Calculated properties

crystal	space group	system	theory	remark	result	experiment
Zn₃SeC₃	P6̄m2	-	HSE06	-	lowest Γ-point phonon frequency excluding acoustic modes (imaginary reported as negative) -496.4 cm⁻¹	-
Ca₄InGa₅Si₂	Imm2	-	HSE12s	-	mean atomic volume 23.6 Å^3/atom	-
GaAl₂P₂As	I4̄m2	+4.5% (001) biaxial strain	PET-OMAD-S (machine-learned potential)	-	mean atomic volume 22.0 Å^3/atom	-
half-Heusler MnCoTe	-	-1.5% uniaxial deformation along [111]	GGA-PBEsol	-	mean atomic volume 15.9 Å^3/atom	-
ZrSc₃Au₄	I4mm	-	GGA-PBEsol	doubtful: the cell and its end members may not have kept one structure	mixing energy relative to ZrAu and ScAu in the P4/nmm structure 37.13 meV/atom	-
CdZn₃Se₂Te₂	Pm	-	HSE06	-	lowest Γ-point phonon frequency excluding acoustic modes (imaginary reported as negative) 41.97 cm⁻¹	-
rhombohedral lanthanum aluminium oxide	-	-	WC	-	calculated smallest direct gap 3.843 eV	band gap = 5.6 eV (single crystal, optical measurement)
PtAg	P6₃/mmc	-	HSE06	-	electronic density of states near the Fermi level (within about 0.2 eV) 0.325 states/eV per atom; ⟨v_F⟩ 10.37 10⁵ m/s	-
NaCl (common salt)	P4₂/mnm	-	r²SCAN	-	max. Γ phonon freq. (computed cell) 223.9 cm⁻¹	-
Cd₄BeSeTe₄	I4̄m2	-	HSE06	-	calculated band-gap energy 1.62 eV	-
RuNiIr	I4mm	lattice fixed to that of RuNiCu	r²SCAN	-	intrinsic resistivity at 300 K 8.4 μΩ cm	-
Cd2Hg3Zn3S8	P3m1	-	GGA-PBEsol	doubtful: the gap is so narrow that the bands may be inverted	directional harmonic mean hole mass ⟨1/m_h*⟩⁻¹ 0.204 m_e	-
HfSH₂	R3m	lattice fixed to that of HfSeH₂	GGA-PBEsol	-	lowest Γ-point phonon frequency excluding acoustic modes (imaginary reported as negative) 231.8 cm⁻¹	-
Hf₄CN₃	P4/mmm	-	HISS	-	calculated band-gap energy 0.00 eV	-
Ca4MgZnO6	C2/m	-	rigid-ion Morse (force field)	-	speed of sound (shear waves, polycrystal) 3.880 km/s; Debye temperature from elastic constants 561.6 K	-
AlZnSn	P6₃mc	-	AM05	-	mean atomic volume 20.8 Å^3/atom	-
WPtRu	P4/nmm	-	GGA-PBEsol	without LO-TO splitting	highest optical phonon frequency at Γ 284 cm⁻¹	-
NbN (niobium(III) nitride)	Cm	-	r²SCAN	-	crystal density 7.430 g/cc; average nearest-neighbor distance ⟨d_NN⟩ 2.088 Å; unit-cell parameter a 7.082 Å; unit cell dimension b 3.035 Å; lattice parameter c 4.455 Å; angle between the a and c axes of the conventional cell 93.47 deg	NbN (fcc, Fm-3m): density = 8.4 g/cm³ (298 K)
Mg₂HgCd₃S₃Te₃	P31m	-	vdW-DF-C09	-	E_form -0.65 eV per atom	-
Li₃AgSn₂O₆	P2₁	-	r²SCAN	-	avg. NN distance at the Sn site (4 neighbors) 1.965 Å	-
PbSnO₃ (lead metastannate)	R3̄	at 6 GPa	r²SCAN	-	calculated band-gap energy 2.98 eV	PbSnO3 (Fd-3m) at ambient pressure: band gap = 2.8 eV (powder, UV-vis diffuse reflectance)
Mo₃Al₂Cu₃	P4̄m2	-	BEEF-vdW	-	mean atomic volume 14.4 Å^3/atom	-
HfTa2W3	P-3m1	on the lattice of TiTa2W3	GGA-PBEsol	-	basal-plane resistivity due to electron-phonon scattering at room temperature 12.80 μΩ cm; c-axis resistivity due to electron-phonon scattering at room temperature 14.46 μΩ cm; electron-phonon coupling strength λ 0.597; electron mean free path (EMFP) at room temperature 5.761 nm	-
B₅N₄P	I4̄	+1.6% uniaxial deformation along [001]	r²SCAN	-	ΔE vs. the undeformed cell 3.124 meV/atom; stress along the uniaxial loading direction (positive for tension) 9.402 GPa	-